{"compound": "BaSiP2O8", "space_group": "C2/m", "system": "at p = 1.5 GPa", "method": "PBEsol", "min. optical phonon freq. at Γ (imag. as negative) [cm⁻¹]": 87.78, "orientationally averaged electronic relative permittivity εr,∞": 2.932, "orientationally averaged refractive index in the long-wavelength limit": 1.712}
{"compound": "Sc3GeSe2", "space_group": "Immm", "system": "+1.5% [100] uniaxial strain", "method": "HSE12", "min. optical phonon freq. at Γ (imag. as negative) [cm⁻¹]": 110.2}
{"compound": "TaWNb2S8", "space_group": "P3m1", "method": "HSE06+D3(BJ)", "E_f [eV/atom]": -1.19}
{"compound": "PdAlTe4", "space_group": "C2/m", "system": "-0.8% biaxial strain in the (001) plane", "method": "HSE06", "atomic volume [A^3/atom]": 25.7}
{"compound": "Ba2Rh", "space_group": "P-3m1", "method": "TPSS", "computed energy band gap [eV]": 0.00}
{"compound": "ZrTa2GaC2", "space_group": "P6_3mc", "method": "HISS", "density of electronic states g(E) within roughly 0.4 eV on either side of the Fermi level [states/eV per atom]": 0.249}
{"compound": "ordered chalcopyrite ZnSnP2", "method": "PBEsol", "atomic volume [A^3/atom]": 22.3}
{"compound": "Sc2AsSe", "space_group": "R-3m", "method": "TM", "E_f [eV/atom]": -1.61}
{"compound": "CaAuSi3", "space_group": "I4mm", "method": "r2SCAN+SOC", "atomic volume [A^3/atom]": 18.4}
{"compound": "LaAsS2", "space_group": "Cm", "method": "r2SCAN", "remark": "doubtful", "orientationally averaged electronic relative permittivity εr,∞": 6.262, "orientationally averaged refractive index in the long-wavelength limit": 2.502}
{"compound": "TiC", "space_group": "P-6m2", "method": "LDA (VWN)", "computed energy band gap [eV]": 0.00}
{"compound": "NaLiSeO4", "space_group": "I-4", "method": "PBEsol", "E_f [eV/atom]": -1.44}
{"compound": "AgInSe2", "space_group": "R-3m", "system": "(11-20)-plane biaxial strain: +1.5%", "method": "r2SCAN", "strain along the (11-20) plane normal [%]": -1.206}
{"compound": "AgSn2", "space_group": "Fm-3m", "system": "(111)-plane biaxial strain: +1.6%", "method": "PET-OMAD-S (machine-learned potential)", "atomic volume [A^3/atom]": 24.7}
{"compound": "ScTiAu2", "space_group": "P4/mmm", "method": "r2SCAN+rVV10", "atomic volume [A^3/atom]": 18.1}
{"compound": "YAu5", "space_group": "F-43m", "method": "PBEsol", "E_f [eV/atom]": -0.46}
{"compound": "LiAgTe", "space_group": "F-43m", "method": "PET-OMAD-S (machine-learned potential)", "E_f [eV/atom]": -0.52}
{"compound": "Ir7Ru", "space_group": "P-6m2", "method": "revTPSS", "remark": "doubtful: it includes the strain energy of another functional's geometry", "ΔE_mix vs. P63/mmc Ru and P63/mmc Ir [meV/atom]": -29.20}
{"compound": "SrPb5Te6", "space_group": "C2/m", "method": "r2SCAN", "min. optical phonon freq. at Γ (imag. as negative) [cm⁻¹]": 25.60, "orientationally averaged electronic relative permittivity εr,∞": 16.58, "orientationally averaged refractive index in the long-wavelength limit": 4.072}
{"compound": "Zn3Ge3P3SbAs2", "space_group": "Cm", "method": "r2SCAN+SOC", "remark": "doubtful: it includes the strain energy of another functional's geometry", "enthalpy of mixing ΔH_mix from the R3m end members ZnGePAs and ZnGePSb [meV/atom]": 0.657}
{"compound": "ScCu2Au2Sn", "space_group": "Imm2", "method": "LDA", "atomic volume [A^3/atom]": 16.4}
{"compound": "Hg4SiGe3Te4", "space_group": "P3m1", "system": "-2.25% equibiaxial strain in (0001), other strain components zero", "method": "PBEsol", "remark": "doubtful", "E_strained − E_unstrained [meV/atom]": 8.041}
{"compound": "BeGaAlTe4", "space_group": "I-4", "system": "(001)-plane biaxial strain: +1.6%", "method": "PBEsol+D3(BJ)-ATM+SOC", "E_strained − E_unstrained [meV/atom]": 2.968, "average in-plane normal stress (+ tensile, − compressive) [GPa]": 1.068}
{"compound": "Ti3CuB4", "space_group": "Pmmm", "method": "LDA", "density of electronic states g(E) within roughly 0.2 eV on either side of the Fermi level [states/eV per atom]": 0.372}
{"compound": "RbAlO2", "space_group": "I-42d", "method": "PBEsol", "atomic volume [A^3/atom]": 15.3, "measured": "RbAlO2 (Fd-3m): volume = 15.47 Å³/atom (diffraction)"}
{"compound": "TaNiSi", "space_group": "F-43m", "system": "at p = 20 GPa", "method": "HSE12s", "atomic volume [A^3/atom]": 13.6}
{"compound": "InGeCrF6", "space_group": "P3", "system": "+0.75% [11-20] uniaxial strain", "method": "HSE06", "largest atomic spin magnetic moment [μ_B]": 2.578}
{"compound": "Zn3Si", "space_group": "P6_3/mmc", "system": "keeping the Cu3Si lattice", "method": "r2SCAN+SOC", "computed energy band gap [eV]": 0.00}
{"compound": "ZrCu4Al", "space_group": "F-43m", "method": "PET-MAD-S 1.6 (machine-learned potential)", "remark": "without LO-TO splitting", "highest-frequency Γ mode without LO–TO splitting [cm⁻¹]": 336}
{"compound": "Sn2As2Te5", "space_group": "Cm", "system": "keeping the Sn2Sb2Te5 lattice", "method": "HSE06", "computed energy band gap [eV]": 0.00}
{"compound": "BeCu2PbTe4", "space_group": "I-4", "method": "PET-OMat-S (machine-learned potential)", "remark": "without LO-TO splitting", "highest-frequency Γ mode without LO–TO splitting [cm⁻¹]": 414}
{"compound": "Cs2MoOBr5", "space_group": "I4mm", "method": "r2SCAN", "atomic volume [A^3/atom]": 34.7}